Simulation summary

* iridium oxide in P42/mnm, at p = 4.5 GPa: GGA-PBEsol phonon-limited basal-plane resistivity at 300 K 6.630 uOhm cm, phonon resistivity ρ_ph parallel to c at T = 300 K 10.82 uOhm cm, electron-phonon coupling constant λ 0.155, mean free path of electrons at 300 K 16.91 nm [observed: IrO2 (rutile, P42/mnm) at ambient pressure: resistivity = 28 μΩ cm (single crystal, in the basal plane, 300 K, resistivity), resistivity = 49 μΩ cm (single crystal, along c, 300 K, resistivity)]
* Pt2In3 in P-3m1: GGA-PBEsol phonon-limited basal-plane resistivity at 300 K 8.382 uOhm cm, phonon resistivity ρ_ph parallel to c at T = 300 K 15.14 uOhm cm, electron-phonon coupling constant λ 0.222, mean free path of electrons at 300 K 19.03 nm
* B2 ZrRu, +3% biaxial (001) strain at constant perpendicular cell length: GGA-PBEsol phonon-limited basal-plane resistivity at 300 K 8.528 uOhm cm, phonon resistivity ρ_ph parallel to c at T = 300 K 7.976 uOhm cm, electron-phonon coupling constant λ 0.191, mean free path of electrons at 300 K 27.71 nm
* phi-AgIn2 in I4/mcm, at p = 1 GPa: GGA-PBEsol phonon-limited basal-plane resistivity at 300 K 9.147 uOhm cm, phonon resistivity ρ_ph parallel to c at T = 300 K 10.49 uOhm cm, electron-phonon coupling constant λ 0.588, mean free path of electrons at 300 K 10.40 nm
* Nb2AlC MAX phase in P63/mmc, at p = 4 GPa: GGA-PBEsol phonon-limited basal-plane resistivity at 300 K 10.81 uOhm cm, phonon resistivity ρ_ph parallel to c at T = 300 K 53.99 uOhm cm, electron-phonon coupling constant λ 0.330, mean free path of electrons at 300 K 9.648 nm [observed: Nb2AlC (P63/mmc) at ambient pressure: resistivity = 29 μΩ cm (300 K), resistivity = 39 μΩ cm (295 K)]
* alpha-tungsten carbide, -2.4% axial strain in the [0001] direction: GGA-PBEsol phonon-limited basal-plane resistivity at 300 K 8.696 uOhm cm, phonon resistivity ρ_ph parallel to c at T = 300 K 13.09 uOhm cm, electron-phonon coupling constant λ 0.154, mean free path of electrons at 300 K 24.71 nm [observed: unstrained WC (P-6m2): resistivity = 19.157 μΩ cm (298 K), resistivity = 19.2 μΩ cm (printed as conductivity)]
* rock salt lanthanum monosulfide in Fm-3m, -1% (001) biaxial strain: r²SCAN phonon-limited basal-plane resistivity at 300 K 16.52 uOhm cm, phonon resistivity ρ_ph parallel to c at T = 300 K 18.03 uOhm cm, electron-phonon coupling constant λ 0.427, mean free path of electrons at 300 K 6.908 nm [observed: unstrained LaS (Fm-3m): resistivity = 25 μΩ cm (295 K); unstrained LaS (NaCl type, Fm-3m): resistivity = 30 μΩ cm]
* fcc copper, +1% axial strain in the [111] direction: GGA-PBEsol phonon-limited basal-plane resistivity at 300 K 1.678 uOhm cm, phonon resistivity ρ_ph parallel to c at T = 300 K 1.711 uOhm cm, electron-phonon coupling constant λ 0.119, mean free path of electrons at 300 K 40.01 nm [observed: unstrained Cu (Fm-3m): resistivity = 1.67 μΩ cm (pure copper), resistivity = 1.72 μΩ cm (OFHC copper), electron–phonon coupling constant = 0.08 (femtosecond pump-probe reflectivity)]
* WNbC2 (tungsten niobium carbide) in P-6m2: r²SCAN phonon-limited basal-plane resistivity at 300 K 23.39 uOhm cm, phonon resistivity ρ_ph parallel to c at T = 300 K 95.40 uOhm cm, electron-phonon coupling constant λ 0.591, mean free path of electrons at 300 K 3.825 nm
* D022 titanium trialuminide in I4/mmm: r²SCAN phonon-limited basal-plane resistivity at 300 K 9.252 uOhm cm, phonon resistivity ρ_ph parallel to c at T = 300 K 10.10 uOhm cm, electron-phonon coupling constant λ 0.169, mean free path of electrons at 300 K 16.02 nm [observed: TiAl3 (I4/mmm): resistivity = 20 μΩ cm (film, approximate value)]
* intermetallic AlTi in P63/mmc: r²SCAN phonon-limited basal-plane resistivity at 300 K 28.85 uOhm cm, phonon resistivity ρ_ph parallel to c at T = 300 K 60.04 uOhm cm, electron-phonon coupling constant λ 0.792, mean free path of electrons at 300 K 3.237 nm [observed: AlTi (P4/mmm): resistivity = 31 μΩ cm (295 K); AlTi (phase not stated): resistivity = 48.5 μΩ cm (fused sample)]
* TiTaCN in P3m1, on the lattice of ZrTaCN: GGA-PBEsol phonon-limited basal-plane resistivity at 300 K 52.47 uOhm cm, phonon resistivity ρ_ph parallel to c at T = 300 K 28.80 uOhm cm, electron-phonon coupling constant λ 0.530, mean free path of electrons at 300 K 5.121 nm
* HfZr2C3 (hafnium zirconium carbide) in P-3m1, same cell size and shape as HfTa2C3: GGA-PBEsol phonon-limited basal-plane resistivity at 300 K 9.434 uOhm cm, phonon resistivity ρ_ph parallel to c at T = 300 K 9.279 uOhm cm, electron-phonon coupling constant λ 0.138, mean free path of electrons at 300 K 34.43 nm
* intermetallic YAuSn in P63mc, same cell size and shape as YAuGe: GGA-PBEsol (remark: doubtful) phonon-limited basal-plane resistivity at 300 K 31.44 uOhm cm, phonon resistivity ρ_ph parallel to c at T = 300 K 90.19 uOhm cm, electron-phonon coupling constant λ 0.380, mean free path of electrons at 300 K 72.10 nm
* body-centered cubic tantalum, +1% biaxial (001) strain at constant perpendicular cell length: GGA-PBEsol phonon-limited basal-plane resistivity at 300 K 13.54 uOhm cm, phonon resistivity ρ_ph parallel to c at T = 300 K 13.26 uOhm cm, electron-phonon coupling constant λ 0.971, mean free path of electrons at 300 K 3.494 nm [observed: unstrained Ta (Im-3m): resistivity = 13.1 μΩ cm (polycrystal, 293 K, handbook value), electron–phonon coupling constant = 0.69 (empirical, from tunnelling or Tc measurements); unstrained Ta (body-centered cubic, Im-3m): resistivity = 13.5 μΩ cm (293 K)]
* cubic zirconium carbide, +2.25% (001) biaxial strain: GGA-PBEsol phonon-limited basal-plane resistivity at 300 K 20.09 uOhm cm, phonon resistivity ρ_ph parallel to c at T = 300 K 17.51 uOhm cm, electron-phonon coupling constant λ 0.197, mean free path of electrons at 300 K 18.47 nm [observed: unstrained ZrC (Fm-3m): resistivity = 68 μΩ cm; unstrained ZrC (cubic, Fm-3m): resistivity = 63 μΩ cm]